Simulation summary

Compound & Symmetry & System & experiment & Method & Remark & Result \\
\hline
NaAlVF6 & Imma & - & - & r²SCAN & - & calculated Eg 2.13 eV \\
Tl2CdSnTe4 & I-42m & - & - & r²SCAN+rVV10 & - & ΔHf -0.38 eV/atom \\
Ra2SnCl6 & P31m & - & - & HSE & - & calculated Eg 4.54 eV \\
AlZrF6 & Fm-3m & - & - & GGA-PBE & - & ΔHf -3.39 eV/atom \\
BaMgCo4O7 & Imm2 & - & - & r²SCAN+U & - & ρ 5.19 g cm⁻³; decomposition energy ΔEd (compound minus competing phases) 62 meV/atom \\
YMnSi & Pnma & - & - & r²SCAN & - & ΔHf -0.66 eV/atom \\
Na3MnSnP3 & P-4m2 & - & - & r²SCAN & - & ΔHf -0.46 eV/atom \\
Ba2MnTeO6 & Fm-3m & - & ordered moment = 4.34 μB (for Mn, 2.1 K, neutron powder diffraction) & GGA-PBE & - & highest magnetic moment on any atom 3.73 μB; μ0M 0.00 T; magnitude of the spin polarization at the Fermi level 0.0 %; ferromagnetic stabilization energy relative to the lowest competing magnetic order -129 meV per magnetic atom \\
glaserite-type K3ErV2O8 & P-3m1 & - & - & r²SCAN+rVV10 & - & ρ 3.87 g cm⁻³; decomposition energy ΔEd (compound minus competing phases) -30 meV/atom \\
Cr3O8 & P21/c & - & - & r²SCAN & - & ρ 3.07 g cm⁻³; decomposition energy ΔEd (compound minus competing phases) 37 meV/atom; cohesion energy 4.81 eV/atom \\
Bi2MgFeO6 & R3 & - & - & r²SCAN+U & - & ΔHf -1.68 eV/atom \\
Sr3Ir2O9 & C2 & - & - & r²SCAN+rVV10 & - & highest magnetic moment on any atom 0.92 μB; μ0M 0.00 T; ferromagnetic stabilization energy relative to the lowest competing magnetic order -124.7 meV per magnetic atom \\
Ag3Al & Pm-3m & - & - & r²SCAN & - & ΔHf -0.02 eV/atom \\
ordered Ta1.5Nb1.5Sn & R32 & - & - & GGA-PBE & - & net magnetization 0.00 μB per atom \\
SmNi2Sn2 & P21/m & - & - & GGA-PBE & 4f levels left out & calculated Eg 0.00 eV \\
Sb2PoTe2 & R-3m & - & - & r²SCAN+D4 & - & net magnetization 0.00 μB per atom \\
SrMnNiAs2 & P4/nmm & - & - & r²SCAN & - & highest magnetic moment on any atom 3.86 μB; μ0M 0.00 T; magnitude of the spin polarization at the Fermi level 0.0 %; ferromagnetic stabilization energy relative to the lowest competing magnetic order -429 meV per magnetic atom \\
BaFe3InO7 & P312 & - & - & r²SCAN & - & calculated Eg 1.84 eV \\
GdCuSn & P63mc & - & - & r²SCAN & - & cell volume per atom 21.9 Å³ per atom \\
Rb2Al2H3 & Pmma & - & - & r²SCAN & - & ρ 2.11 g cm⁻³; decomposition energy ΔEd (compound minus competing phases) 80 meV/atom; cohesion energy 2.38 eV/atom; total density of states (TDOS) at EF 0.05 per eV per atom \\
CNCl & R3m & - & - & r²SCAN+D4 & - & ΔHf 0.32 eV/atom \\
Cs2InGaH4 & P21/m & - & - & DD-r²SCANH with spin-orbit coupling & - & minimum direct energy gap less the fundamental gap with the dielectric-dependent hybrid DD-r²SCANH 0.05 eV \\
UTiO4 & C2/c & - & - & r²SCAN & - & ΔHf -3.46 eV/atom \\
OsO2 & P21/c & - & OsO2 (P42/mnm): volume = 10.75 Å³/atom (diffraction) & r²SCAN & - & cell volume per atom 10.4 Å³ per atom \\
Li4MnN5 & P-3 & - & - & GGA-PBE & - & calculated lowest direct bandgap 0.64 eV \\
Rb2Ba2W3O12 & C2 & - & - & r²SCAN & - & ΔHf -2.64 eV/atom \\
ordered Na0.5Li0.5BeN & I4/mcm & - & - & HSE & - & ΔHf -0.64 eV/atom \\
Cu2WO4 & Fmm2 & - & Cu2WO4 (P1): band gap = 1.97 eV (powder, diffuse reflectance) & HSE & - & calculated Eg 1.71 eV \\
Cs2AgSbI6 & Fm-3m & - & - & r²SCAN & - & ΔHf -0.96 eV/atom \\
VCrC2 & R-3m & - & - & r²SCAN & - & cell volume per atom 8.9 Å³ per atom \\
Ca2Co3Ru3B4 & Imm2 & - & - & r²SCAN & - & highest magnetic moment on any atom 0.21 μB; μ0M 0.06 T; magnitude of the spin polarization at the Fermi level 19 %; ferromagnetic stabilization energy relative to the lowest competing magnetic order 1 meV per magnetic atom \\
Cs2CeI6 & P4/mnc & no spin & - & GGA-PBE & - & ρ 4.20 g cm⁻³; cohesion energy 2.92 eV/atom \\